DFT results

crystal, symmetry, case, method, theoretical band-gap energy [eV], expt.
V-Cu compound VCu3, "Pm-3m, #221", same cell size and shape as VIr3, LDA, 0.00, -
lanthanum niobium silicide (LaNbSi3), "P63/mmc, #194", -, LDA, 0.00, -
vanadium germanide (VGe2), "Fddd, #70", -, HSEsol+SOC, 0.00, -
D022 InPd3, -, -, vdW-DF-cx, 0.00, -
LiCaN, P42/mmc, -, HSE03, 1.86, -
sodium silver fluoride (NaAgF6), "R-3, #148", -, HSE, 3.62, -
alpha-GeTe, R3m, +1% biaxial strain in the (0001) plane, HSE, 0.85, "unstrained GeTe (R3m): optical gap 0.8 eV (crystalline, approximate absorption edge, probably Burstein-shifted above the true gap)"
Sn4CGe3, P-4m2, -, rev-vdW-DF2, 0.00, -
Cr3Rb3STe5, "Cm, #8", -, HSE, 0.93, -
AlInP2, Cm, -, B3LYP, 2.80, "In0.5Al0.5P (zincblende random alloy, F-43m): smallest direct gap 2.6 eV (film, low-temperature optical absorption)"
BiS6SbY2, "Pm, #6", -, LDA, 0.76, -
titanium aluminum nitride (Ti6Al2N), "Fm-3m, #225", -, HSE, 0.00, -